DFT-HSE06 predicts that TiRhCuSn (F-43m, cubic) (remark: doubtful: it includes the strain energy of another functional's geometry) has a formation energy of -0.61 eV per atom. HSEsol predicts that the (10-11) surface plane of Nb$_2$Mo$_3$ (R-3m, rhombohedral) (11.2 Å film) (remark: doubtful: it includes the strain energy of another functional's geometry) has a surface energy of 3.54 J/m². DFT-r2SCAN gives neutral Va$_\text{Ni}$ (site 3 of 3) in PtNi$_6$AgAl$_8$ (Cmmm, orthorhombic) (32-atom cell, from the pure elements) a formation energy of 1.19 eV. DFT-r2SCAN gives CrCoGe (Cmcm, orthorhombic) a volume of 12.6 Å³ per atom. Experimentally, CrCoGe (P63/mmc) has a volume of 12.43 Å³/atom (300 K, diffraction). r2SCAN+D3(BJ) gives the (0 0 1) surface plane of Cu$_2$HfSSe$_2$ (C2/m, monoclinic) (6.6 Å film) an electron affinity of 3.66 eV. DFT-r2SCAN predicts that the (0 1 0) surface plane of Ru$_3$GaAl$_2$ (Cmmm, orthorhombic) (6.3 Å film) has a mean distance to the nearest neighbour of 2.569 Å, a distance between the film's outermost nuclei of 4.195 Å and a shortest distance between two atoms of 2.562 Å. DFT-PBEsol predicts that the (10-10) surface plane of Cu$_7$Zn$_2$ (P-62m, hexagonal) (12.0 Å film) has a work function of 4.79 eV. DFT-HSE06 gives a thin (110)-oriented layer of Ta$_4$VMo (about 9 Å thick) a density of states within about 0.2 eV of the Fermi level of 0.746 states/eV per atom. DFT-PBEsol gives the (1 0 0) surface plane of SrAu$_5$Ga (I-4m2, tetragonal) (10.7 Å film) a surface energy of 0.97 J/m². DFT-PBEsol gives Ba$_3$CaMg$_4$P$_4$H$_4$ (I4mm, tetragonal) a hole mass (harmonic mean over directions) of 0.720 m_e and an energy of mixing from BaMgPH and CaMgPH in the P4/nmm structure of 6.984 meV/atom. DFT-r2SCAN gives Cu substituting for Ga in Ba3Ga2Al3 (P63/mmc) (1 in 8) a substitution energy of 1.04 eV. mBEEF predicts that the (1 0 0) surface plane of NbFeNiGa (I-4m2, tetragonal) (3.8 Å film) (remark: doubtful: it includes the strain energy of another functional's geometry) has a surface energy of 2.17 J/m². DFT-r2SCAN predicts that InGaAs$_2$ (I-42m, tetragonal) has a lattice constant a of 5.887 Å and a lattice constant c of 23.55 Å. TM gives a sheet of Sb2SSeTe (C2/m) (2 layers) an ionization potential of 4.91 eV. DFT-r2SCAN gives the (1 1 0) surface plane of NbMo$_2$Pt (Ama2, orthorhombic) (8.2 Å film) a surface energy of 2.66 J/m². DFT-HSE06 predicts that Ca$_\text{Ba}$ (site 1 of 2) in NaBa$_3$Ru$_2$O$_9$ (P-3m1, trigonal) (1 in 6) has a density of states within about 0.4 eV of the Fermi level of 0.179 states/eV per atom. DFT-r2SCAN predicts that La$_2$OSe$_2$ (Cmc2$_1$, orthorhombic) has a formation energy of -2.84 eV per atom. DFT (LDA) gives the (1 0 0) surface plane of Sc$_4$GeO$_8$ (C2/m, monoclinic) (5.0 Å film) an electron affinity of 3.74 eV. SOGGA gives SrLaCa2Au4Ga4 (C2/m) (remark: doubtful: it includes the strain energy of another functional's geometry) a formation energy of -0.67 eV per atom. r2SCAN+SOC predicts that neutral Va$_\text{S}$ (site 1 of 7) in NbW$_3$S$_7$Te (P3m1, trigonal) (36-atom cell, from the pure elements) (remark: doubtful: it includes the strain energy of another functional's geometry) has a formation energy of 3.52 eV. DFT-PBEsol predicts that the (1 0 0) surface plane of PtSi$_2$ (Pnnm, orthorhombic) (11.3 Å film) has a work function of 4.88 eV. DFT-HSE06 gives the (1 0 0) surface plane of Hg$_2$SnSiAs$_4$ (I-4, tetragonal) (6.0 Å film) a calculated smallest direct gap of 1.597 eV. PET-OMat-S (machine-learned potential) predicts that Au4In2SnSb (Pmm2) has a highest zone-centre vibration of the computed cell of 124.7 cm⁻¹. DFT-PBEsol gives the (1 0 1) surface plane of Ta$_5$W$_4$Zn (P4/mmm, tetragonal) (6.3 Å film) a surface energy of 3.62 J/m². MACE-MPA-0 (machine-learned potential) gives Ni6SnTe2 (I4mm) a volume of 15.4 Å³ per atom. DFT-HSE06 gives Se$_\text{S}$ (site 2 of 10) in AgZn$_3$InS$_5$ (P1, triclinic) (1 in 20) a substitution energy of 0.21 eV. r2SCAN+rVV10 predicts that Cu$_2$Te (Cmcm, orthorhombic) has a density of states within about 0.2 eV of the Fermi level of 0.408 states/eV per atom. BEEF-vdW gives In$_\text{Ga}$ in CaRh$_2$GaSi (I4mm, tetragonal) (1 in 5) a substitution energy of 0.95 eV. optB88-vdW gives the (101) surface of Rh5AgIn4 (P4/mmm) (12.5 Å film) a work function of 4.12 eV. DFT-r2SCAN gives Sc$_3$NiAu$_2$ (P-3m1, trigonal) a volume of 18.3 Å³ per atom. DFT-HSE06 predicts that neutral Va$_\text{Si}$ in Sc$_2$Co$_2$Si (C2/m, monoclinic) (35-atom cell, from the pure elements) (remark: doubtful: it includes the strain energy of another functional's geometry) has a formation energy of 3.69 eV. DFT-r2SCAN predicts that Al$_2$NP (Pmn2$_1$, orthorhombic) has a volume of 14.6 Å³ per atom.